DFT results

Sb_{Ca} in davemaoite (CaSiO3) (Pm-3m, #221) (1 in 8) was studied in r²SCAN, where its net spin moment of the cell equals 0.988 μB and its largest spin moment on one atom equals 0.450 μB.

A thin (10-10)-oriented layer of Mo2Zn (about 12 Å thick ({211} on the underlying cubic axes)) was studied in GGA-PBEsol, where its work function equals 4.00 eV.

Within HSE, rock-salt BaO (Fm-3m, #225) is found to have a shear modulus (Hill average) of 37.58 GPa, a Young's modulus (Hill average) of 96.69 GPa, an elastic constant C11 of 126.0 GPa, an elastic constant C12 of 50.18 GPa, an elastic constant C44 of 37.35 GPa and a Poisson's ratio (Hill average) of 0.286. When it is measured, the shear modulus is 36.7 GPa, the C11 is 121 GPa (rocksalt), the C12 is 48.1 GPa (single crystal, 293 K, ultrasonic), the C44 is 34.4 GPa (cubic, single crystal, 298 K) and the Poisson's ratio is 0.297 (isotropic average of measured elastic constants).

In substituting for Sr in SrO2 (Cmcm) (1 in 12) was studied in LDA, where its net spin moment of the cell equals 1 μB and its largest spin moment on one atom equals 0.213 μB.

Within r²SCAN, the (010) surface plane of GeS2 (Fdd2, #43) (15.0 Å film) is found to have an electron affinity of 4.47 eV.

Within r2SCAN+D3(BJ), a two-dimensional structure of TiMoSe4 (Cm, #8) (2 layers) is found to have a density of states within about 0.2 eV of the Fermi level of 0.527 states/eV per atom.

Neutral V_{Nb} in Nb2RuIr9 (P4/mmm, #123) (48-atom cell, from the pure elements) was studied in SG4 (remark: doubtful: it includes the strain energy of another functional's geometry), where its formation energy equals 4.36 eV.

The (110) surface plane of YPtPdIn (F-43m, #216) (4.7 Å film) was studied in PET-MAD-S 1.6 (machine-learned potential), where its surface energy equals 0.97 J/m².

Hf6VCN6 (I4/mmm, #139) was studied in HSE, where its density of states within about 0.4 eV of the Fermi level equals 0.291 states/eV per atom.

Within HSE, K2CaMgAs2 (P-4m2, #115) is found to have a calculated widest gap near the Fermi level of 1.881 eV and a calculated gap between filled and empty levels of 1.881 eV.

Within GGA-PBEsol, GdSn2 (Cmcm, #63) is found to have a lattice constant a of 4.421 Å, a lattice constant b of 16.14 Å, a lattice constant c of 4.309 Å, a density of 8.527 g/cm³, a mean distance to the nearest neighbour of 3.068 Å and a shortest distance between two atoms of 2.982 Å. In the lab, GdSn2 (Cmcm) shows a = 4.423, b = 16.498, c = 4.327 Å (single crystal, 200 K, single-crystal X-ray diffraction, on the paper's own axes).

Within PET-OMAD-S (machine-learned potential), Y2PtSi (P21/m, #11) (remark: without LO-TO splitting) is found to have a highest zone-center phonon of 276 cm⁻¹.

A neutral Nb vacancy (site 1 of 5) in Nb14WZn (P4/mmm) (32-atom cell) was studied in HSE, where its density of states within about 0.4 eV of the Fermi level equals 0.902 states/eV per atom.

Ti6CrMn2Ir3 (Cmmm) was studied in HSEsol, where its density of states within about 0.4 eV of the Fermi level equals 0.339 states/eV per atom.

A thin (101)-oriented layer of V5W4Ru (about 9 Å thick ({510} on the underlying cubic axes)) was studied in HISS, where its density of states within about 0.2 eV of the Fermi level equals 0.462 states/eV per atom.

HfSbSe4 (C2/m, #12) was studied in rVV10, where its density of states within about 0.4 eV of the Fermi level equals 0.441 states/eV per atom.

Within LDA, neutral Ge_{i} in Ge7Si3C4 (Cm, #8) (42-atom cell, from the pure elements) (remark: doubtful: it includes the strain energy of another functional's geometry) is found to have a formation energy of 1.49 eV.

Within optPBE-vdW, Ga substituting for Ta in Ta2Si (I4/mcm) (1 in 16) is found to have a density of states within about 0.4 eV of the Fermi level of 0.580 states/eV per atom.

Na_{Sn} in stannite Cu2CdSnS4 (I-42m, #121) (1 in 4) was studied in r²SCAN (remark: doubtful: the moment doesn't fit the electron count, so bands are partly filled on this k-mesh), where its calculated widest gap near the Fermi level equals 0.367 eV and its calculated gap between filled and empty levels equals 0.000 eV. In experiments on undoped Cu2CdSnS4 (stannite, I-42m), the band gap is 1.29 eV (direct).

Ti substituting for V (site 1 of 3) in V6MoRu (P4/mmm) (1 in 24) was studied in BEEF-vdW, where its density of states within about 0.4 eV of the Fermi level equals 1.123 states/eV per atom.

Within HSE, the (010) surface of Mg2HgS3 (Fdd2) (12.1 Å film) is found to have a mean distance to the nearest neighbour of 2.425 Å, a distance between the film's outermost nuclei of 10.32 Å and a shortest distance between two atoms of 2.365 Å.

Within r2SCAN+rVV10, the (110) surface plane of BaY2Ag3 (P4/mmm, #123) (5.2 Å film) is found to have a work function of 2.84 eV.

A neutral H interstitial in Mn6N (C2/m) (28-atom cell, Mn-rich) was studied in r2SCAN+rVV10 (remark: doubtful: it includes the strain energy of another functional's geometry), where its formation energy equals 0.41 eV.

Within r²SCAN, the (001) surface plane of Cu2Ge (P4/nmm, #129) (11.9 Å film) is found to have a surface energy of 0.93 J/m².